Formula & Space group & System & Theory & Result & expt. \\
\hline
SrPb4Se4S & Immm & -2% biaxial strain parallel to (100) & HSE & a-axis lattice constant 4.418 Å; lattice parameter b 6.017 Å; cell length c 21.34 Å; ρ_calc 7.403 g/cc; average nearest-neighbor distance 3.010 Å; shortest Se–neighbor distance in the first coordination shell 3.010 Å & - \\
reidite (ZrSiO4) & I4_1/a & P = 16 GPa & r²SCAN & theoretical bandgap 4.98 eV & ZrSiO4 (I41/amd) at ambient pressure: band gap 7.1 eV (estimate from synchrotron-excited luminescence spectra) \\